Computed values

Q: What does DFT (r2SCAN) give for Ga$_2$AlIn$_2$Sb$_5$ in R3m?
A: The ΔE$_f$ is -0.22 eV/atom.

Q: What does DFT (r2SCAN) give for TaCu in Pmmn?
A: The electronic DOS in a window of about ±0.2 eV centered on the Fermi energy is 0.425 states/eV per atom, the average v$_F$ is 4.677 10⁵ m/s, the directionally averaged bare plasma frequency is 4.394 eV and the mean ρ$_0$ × λ over crystal directions is 13.73 10⁻¹⁶ Ω m².

Q: What does rVV10 give for ZnAt$_2$ in P$\bar{3}$m1?
A: The atomic volume is 35.7 Å^3/atom.

Task: estimate the DFT-PBEsol result for CaCu2Sn2 in C2/m.
Answer: electronic DOS in a window of about ±0.2 eV centered on the Fermi energy 0.365 states/eV per atom, Voigt–Reuss–Hill shear modulus 30.61 GPa, aggregate Young's modulus Y (VRH) 80.18 GPa, polycrystalline Poisson's ratio ν (Hill average) 0.310, longitudinal wave velocity of the polycrystalline aggregate 4.133 km/s and isotropic aggregate V$_S$ 2.170 km/s

Task: estimate the DFT (r2SCAN) result for LiBiS$_2$ in R$\bar{3}$m.
Answer: theoretical minimum direct band gap 2.438 eV

In experiments on MnCu2SiS4 (Pmn21), the ordered moment is 4.1 μB (for Mn, 2 K, neutron powder diffraction).
Q: What does r2SCAN+rVV10 give for MnCu2SiS4 in Pmn21?
A: The maximum atom-resolved spin moment is 4.362 μB.

Task: estimate the rVV10 result for HfSe$_2$Cl$_2$ in P$\bar{1}$.
Answer: atomic volume 25.5 Å^3/atom

Q: What does SevenNet-l3i5 (machine-learned potential) give for Ru$_2$CuAl$_3$ in Cmmm?
A: The ΔE$_f$ is -0.64 eV/atom.

Q: What does PBEsol+D3(BJ) give for AgLi2LaP2 in P-3m1 (+3% uniaxial strain along [0001]) (remark: doubtful: the gap is so narrow that the bands may be crossed or inverted)?
A: The theoretical bandgap energy is 0.04 eV.

Q: What does revTPSS give for Sc2B in P-3m1?
A: The theoretical bandgap energy is 0.00 eV.

Experiment gives IrAs2 (P21/c) an optical gap of 1.0 eV (300 K, direct, approximate).
Q: What does v2-sregTM give for iridarsenite (iridium diarsenide) in P2$_1$/c?
A: The theoretical bandgap energy is 0.83 eV.

Q: What does DFT (LDA) give for CdZn$_3$S$_2$Se$_2$ in Amm2?
A: The θ$_D$ from elastic constants is 278.2 K.